{"compound": "Mg3Cd3S4Se2", "space_group": "P3m1", "system": "+3% biaxial strain in the (0001) plane", "method": "r2SCAN meta-GGA", "volume per atom [Å³ per atom]": 25.9}
{"compound": "C3H5Br5NNb", "space_group": "Pna2_1", "method": "HSE06+D3(BJ)", "computed minimum direct band gap [eV]": 2.733, "modulus of rigidity (Hill average) [GPa]": 4.75, "Young's modulus (Voigt–Reuss–Hill average) [GPa]": 12.15, "Hill-averaged Poisson ratio": 0.280}
{"compound": "zinc metasilicate", "space_group": "R32", "expt.": "ZnSiO3 (C2/c): volume 11.05 Å³/atom (diffraction)", "method": "r2SCAN meta-GGA", "volume per atom [Å³ per atom]": 8.9}
{"compound": "C20H8Br2Mn2O8S2", "space_group": "P-1", "method": "DFT-LDA", "volume per atom [Å³ per atom]": 12.2}
{"compound": "Cd3CaO4", "space_group": "Cmmm", "system": "-0.5% biaxial strain in the (001) plane", "method": "MS-B86bl", "computed Eg [eV]": 0.30}
{"compound": "HgInPb", "space_group": "C2/m", "method": "TM", "volume per atom [Å³ per atom]": 27.1}
{"compound": "HfZr4C4P", "space_group": "I4/mmm", "method": "r2SCAN meta-GGA", "electronic DOS in a window of about ±0.2 eV centered on the Fermi energy [states/eV per atom]": 0.181}
{"compound": "Fe9Ge", "space_group": "C2/m", "system": "spins ferromagnetic", "method": "r2SCAN meta-GGA", "remark": "doubtful: it includes the strain energy of another functional's geometry", "ΔHf [eV atom⁻¹]": -0.04}
{"compound": "CdCrRh2", "space_group": "P4/mmm", "method": "DFT (PBEsol)", "C13 [GPa]": 151.9, "C33 [GPa]": 292.8, "C44 [GPa]": 104.2, "Hill-averaged Poisson ratio": 0.299, "speed of sound (longitudinal, polycrystalline) [km s⁻¹]": 5.535, "transverse sound velocity vt of the polycrystalline aggregate [km s⁻¹]": 2.962}
{"compound": "La6Pt2Au", "space_group": "P-31m", "method": "PBEsol+SOC", "computed Eg [eV]": 0.00}
{"compound": "PtPd2Ge4", "space_group": "R-3m", "method": "r2SCAN meta-GGA", "volume per atom [Å³ per atom]": 17.5}
{"compound": "Nb2AuC", "space_group": "P6_3/mmc", "method": "MS-B86bl", "electronic DOS in a window of about ±0.2 eV centered on the Fermi energy [states/eV per atom]": 0.520}